First-principles data

Q: What does SevenNet-l3i5 (machine-learned potential) give for In2GaAlO6 (space group R3)?
A: The Debye temperature ΘD from the average sound velocity is 522.0 K.

Task: estimate the PBEsol result for the (100) surface of Ba2Ca5 (space group C2/m) (13.1 Å film).
Answer: workfunction 2.7 eV

Q: What does PBE give for the (110) facet of WMoN2 (space group I4mm) (8.0 Å thick layer)?
A: The DOS near EF (about ±0.2 eV) is 0.423 states/eV per atom.

Task: estimate the PBEsol result for the point defect Ge_{Al} in AlCu (space group P-6m2) (on 1 of 18 sublattice sites).
Answer: DOS near EF (about ±0.4 eV) 0.253 states/eV per atom

Task: estimate the PBE result for the point defect Ta_{Mo} in 2H-MoS2 (on 1 of 8 sublattice sites) (remark: doubtful: it includes the strain energy of another functional's geometry).
Answer: substitutional energy -0.4 eV

Task: estimate the HSE06 result for a two-dimensional structure of α-SnS (space group Pnma) (1-layer).
Answer: electron affinity (EA) 2.9 eV
In the lab, SnS (Pnma) shows an electron affinity of 3.65 eV (single crystal, 300 K, XPS and IPES).

Q: What does PBE give for NbWS4 (space group Cm)?
A: The DOS near EF (about ±0.2 eV) is 0.448 states/eV per atom.

Task: estimate the BLYP result for the (100) facet of SrCl2 (space group Pnnm) (16.5 Å thick layer) (remark: doubtful: it includes the strain energy of another functional's geometry).
Answer: surface energy 0.2 J m⁻²

Task: estimate the PBE result for the (10-10) facet of FeSb (space group P63/mmc) (13.7 Å thick layer) (remark: doubtful: it includes the strain energy of another functional's geometry).
Answer: surface energy 1.1 J m⁻²

Q: What does SevenNet-0 (machine-learned potential) give for Ba4ZrPb3O12 (space group Im-3m)?
A: The Hill-averaged shear modulus GH is 63.70 GPa, the Young's modulus E in the Hill approximation is 159.4 GPa, the maximum zone-centre vibrational frequency of the computational cell is 665.3 1/cm, the mixing enthalpy with respect to Pm-3m BaZrO3 and Pm-3m BaPbO3 is -2.888 meV atom⁻¹, the VRH Poisson's ratio is 0.252 and the polycrystalline longitudinal elastic wave velocity vl is 5.082 km s⁻¹.

Q: What does PBEsol give for BaMn2Sb2 (space group I4/mmm) (remark: not the ground state)?
A: The formation energy is -0.2 eV/atom.

Task: estimate the r2SCAN result for the (110) facet of inverse Heusler Mn2RuSi (space group F-43m) (4.0 Å thick layer).
Answer: DOS near EF (about ±0.2 eV) 0.510 states/eV per atom, spin polarisation of the electronic states near the Fermi level 19.25 % and largest single-site spin moment (m_max) 3.825 Bohr magnetons

Q: What does LDA give for wurtzite AlP (space group P63mc)?
A: The calculated largest gap near EF is 1.810 eV and the calculated energy gap between occupied and unoccupied states is 1.810 eV.
Experimentally, AlP (zincblende, F-43m) has a band gap of 2.49 eV (0 K, indirect).

Q: What does RPBE give for the point defect Cu_{Mg} in geikielite (MgTiO3) (space group R-3) (on 1 of 8 sublattice sites)?
A: The net spin magnetization integrated over the cell is 1 Bohr magnetons and the largest single-site spin moment (m_max) is 0.592 Bohr magnetons.

Task: estimate the HSEsol result for the (11-20) facet of GeSi2 (space group P3m1) (7.9 Å layer with hydrogen surface passivation).
Answer: VBM depth below vacuum 5.1 eV

Task: estimate the PBE result for Pb substituting for In in LiRuIn2 (space group Fm-3m) (1 in 16).
Answer: lattice parameter a 6.540 Å, average distance from the impurity site to the 8 nearest atoms 2.838 Å and relative variation of the volume per atom 0.708 %

Q: What does PBEsol give for the point defect V_{Nb}^0 (site 1 of 2) in HfNb3C4 (space group R-3m) (32-atom supercell)?
A: The average outward breathing displacement of the defect's nearest neighbours is 0.049 Å and the largest host-atom relaxation distance is 0.061 Å.

Task: estimate the PET-MAD-S 1.6+D3(BJ) (machine-learned potential) result for GaSb.
Answer: formation energy -0.2 eV/atom
Experimentally, it has a formation enthalpy of -45.91 kJ/mol, or -0.2379 eV/atom (298 K, tin solution calorimetry).

Task: estimate the PBEsol result for the (110) surface of anatase-type ZrO2 (space group I41/amd) (5.7 Å film).
Answer: calculated direct gap Eg,dir 3.925 eV
Measurements on bulk ZrO2 (monoclinic, P21/c) find a smallest direct gap of 5.3 eV (electron energy loss spectroscopy).

Q: What does PBEsol give for Al3In (space group I4/mmm)?
A: The lattice parameter a is 4.163 Å and the unit cell dimension c is 8.581 Å.

Task: estimate the LDA result for Ge2STe (space group P21/m).
Answer: maximum zone-centre vibrational frequency of the computational cell 288.1 1/cm

Q: What does r2SCAN give for a neutral Pd vacancy (site 2 of 3) in Y3Pd4 (space group R-3) (28-atom cell, Pd-rich)?
A: The formation energy is 1.6 eV.

Q: What does PBE give for Fe substituting for Co in B20 CoSi (space group P213) (1 in 16)?
A: The lattice parameter a is 4.431 Å, the average distance from the impurity site to the 13 nearest atoms is 2.536 Å and the relative variation of the volume per atom is 0.146 %.

Q: What does PBEsol+D3(BJ) give for Na2Zn2O3 (space group P43212) (remark: doubtful: it includes the strain energy of another functional's geometry)?
A: The formation energy is -1.6 eV/atom.

Q: What does AM05 give for the point defect Si_{Ta}^0 in Ta2NbSi6 (space group C222) (36-atom supercell)?
A: The DOS near EF (about ±0.4 eV) is 0.319 states/eV per atom.

Q: What does PBEsol give for the point defect Zn_{Cu} in L12-ordered Au3Cu (on 1 of 8 sublattice sites)?
A: The substitutional energy is -0.5 eV.

Task: estimate the PBE+D3(BJ) result for the point defect V_{Ga}^0 (next to 1 Ga and 3 S) in InGa3Se3S (space group P3m1) (biaxially strained by +2% in the (0001) plane (ordered-cell indices), supercell of 32 atoms).
Answer: average outward breathing displacement of the defect's nearest neighbours 0.198 Å and largest host-atom relaxation distance 1.031 Å

Task: estimate the HSE03 result for rock-salt CdS.
Answer: calculated VBM–CBM gap 1.0 eV
In experiments on CdS (P63mc), the band gap is 2.42 eV (bulk).

Q: What does PBEsol give for the (110) facet of Ba2YNbO6 (space group Fm-3m) (5.9 Å thick layer)?
A: The VBM depth below vacuum is 5.1 eV.

Task: estimate the r2SCAN result for the (010) surface of Al2GeSiO7 (space group Cm) (3.9 Å film).
Answer: electron affinity (EA) 4.1 eV

Task: estimate the PBE result for PdTe2 (space group Pa-3).
Answer: volume 25 A^3/atom
In the lab, PdTe2 (P-3m1) shows a volume of 23.90 Å³/atom (113 K, diffraction).

Task: estimate the PBEsol result for the (001) facet of MoPt2-type VNi2 (7.5 Å thick layer).
Answer: workfunction 5.0 eV